DFT results

* Eu2SrP2O8 [R-3m]: PBEsol formation energy -2.96 eV per atom
* ordered HgS0.2Se0.8 [I-4m2]: PET-OMAD-S (machine-learned potential) formation energy -0.20 eV per atom
* SbNbO4 [P-4m2]: MACE-MPA-0 (machine-learned potential) formation energy -1.99 eV per atom
* CdSnO2 [P4/nmm]: LDA formation energy -1.15 eV per atom
* Hf3O [P312]: PBEsol formation energy -1.45 eV per atom
* ZrTi2Nb2N5 [R3m]: LDA (remark: doubtful: it includes the strain energy of another functional's geometry) formation energy -2.05 eV per atom
* Ga3ScO6 [Cm]: PBEsol formation energy -2.37 eV per atom
* ZrWSi [Ima2]: LDA formation energy -0.46 eV per atom
* Ba2ZnGeO5 [Pmm2]: MACE-MPA-0 (machine-learned potential) formation energy -2.10 eV per atom
* Li3AsTe4 [I-42m]: PET-OMAD-S (machine-learned potential) formation energy -0.42 eV per atom
* WTiO4 [Pmmm]: r2SCAN formation energy -2.62 eV per atom
* ordered Sn0.5Ge0.5S2 [Cmmm]: r2SCAN (remark: doubtful: it includes the strain energy of another functional's geometry) formation energy -0.16 eV per atom
* anatase-type zirconia: rSCAN (remark: doubtful: it includes the strain energy of another functional's geometry) formation energy -3.76 eV per atom [experiment: ZrO2 (phase not stated): formation enthalpy -1098.2 kJ/mol]
* ordered Zr0.5Ti0.5N [R-3m]: RPBE (remark: doubtful: it includes the strain energy of another functional's geometry) formation energy -1.51 eV per atom
* Pb2TiMoO6 [I4/m]: r2SCAN formation energy -2.10 eV per atom
* TmV4Co4Ni4 [I4/mmm]: PBE formation energy -0.10 eV per atom
* V6CN2 [P312]: PET-MAD-S 1.6 (machine-learned potential) formation energy -0.95 eV per atom
* PbRuSe4 [Cmmm]: AM05 (remark: doubtful: it includes the strain energy of another functional's geometry) formation energy 0.09 eV per atom
* Fe2Co3Pt7Mn2 [P4mm]: SevenNet-0 (machine-learned potential) formation energy -0.10 eV per atom
* Co7Sn4 [P-6m2]: PBE formation energy 0.12 eV per atom
* HfMoO5 [I4mm]: PBEsol formation energy -2.53 eV per atom
* rock salt zinc sulfide [Fm-3m]: revPBE formation energy -0.49 eV per atom [experiment: ZnS (F-43m): formation enthalpy -206.1 kJ/mol]
* Ge2SnTiO6 [P4/mmm]: SevenNet-0 (machine-learned potential) formation energy -1.46 eV per atom
* InGaBi2 [P3m1]: PBE formation energy 0.04 eV per atom
* In7CCl12 [R-3]: PBE+D3(BJ) (remark: doubtful: it includes the strain energy of another functional's geometry) formation energy -0.80 eV per atom
* LiZnH2 [P4/mmm]: WC (remark: doubtful: it includes the strain energy of another functional's geometry) formation energy -0.04 eV per atom
* LuYOsAu [F-43m]: PBE formation energy -0.50 eV per atom
* rock-salt InSe [Fm-3m]: PBE+D3(BJ) formation energy -0.45 eV per atom [experiment: InSe (phase not stated): formation enthalpy -118 kJ/mol, or -0.6115 eV/atom (powder, 298.15 K, uncertainty 13 kJ/mol, auxiliary data not documented, oxygen combustion calorimetry)]
* CsAu4Se3 [P4/mmm]: PBEsol (remark: doubtful: it includes the strain energy of another functional's geometry) formation energy -0.08 eV per atom
* Mn2InO4 [Fd-3m]: PBE+U formation energy -1.96 eV per atom
* In7N2P3As2 [Imm2]: PBEsol formation energy -0.02 eV per atom
* ordered InP0.5As0.5 [R3m]: PBEsol formation energy -0.19 eV per atom